First-principles data

Crystal & Space group & System & Method & Remark & Result & expt. \\
\hline
rock-salt GeS & Fm-3m & - & DFT (PBE) & - & cell volume per atom 20.0 Å³/atom & GeS (Pnma): volume 20.48 Å³/atom (diffraction) \\
ZrFeH$_{2}$ & Cmmm & - & TPSS & doubtful: it includes the strain energy of another functional's geometry & formation enthalpy -0.22 eV/atom & - \\
CoZnO$_{2}$ & R-3m & initial symmetry R-3m & DFT (LDA) & - & net spin moment 0.75 Bohr magnetons per atom & - \\
W$_{7}$Co & Im-3m & - & DFT (PBE) & - & DOS within ~0.2 eV of E$_{F}$ 0.678 states/eV per atom; spin polarisation of the electronic states near the Fermi level -10.60 %; maximum atom-resolved spin moment 1.392 μ_B & - \\
Pb2HfTiO6 & R3m & - & PBE+U & - & calculated minimum vertical band gap 2.919 eV & - \\
Ta2NbAl9 & Fmmm & - & PET-OMat-S (machine-learned potential) & - & minimum optical phonon frequency ω$_{min}$ at the Γ point (imaginary modes negative) 89.63 cm-1 & - \\
Co & Fm-3m & - & SevenNet-0 (machine-learned potential) & - & cell volume per atom 10.9 Å³/atom & volume 11.13 Å³/atom (291 K, diffraction) \\
MgScSe$_{2}$I & P2/m & - & DFT (r2SCAN) & doubtful: it includes the strain energy of another functional's geometry & formation enthalpy -1.32 eV/atom & - \\
SiSn & R-3m & - & DFT (PBE) & - & calculated band gap E$_{g}$ 0.29 eV & - \\
GaAl$_{5}$P$_{6}$ & Cm & +2% isotropic strain within the (100) plane & DFT (LDA) & - & calculated minimum vertical band gap 1.606 eV & - \\
Sn$_{3}$GeO$_{8}$ & Pmmm & - & DFT (PBEsol) & - & conduction-band effective mass 0.18 m₀ & - \\
Li$_{6}$CSe & R-3m & - & SevenNet-l3i5 (machine-learned potential) & - & shear modulus (VRH average) 16.54 GPa; VRH-averaged elastic modulus E 45.10 GPa; elastic tensor component C$_{11}$ 91.06 GPa; elastic tensor component C$_{12}$ 70.07 GPa; elastic tensor component C$_{13}$ 10.70 GPa; elastic tensor component C$_{33}$ 129.9 GPa & - \\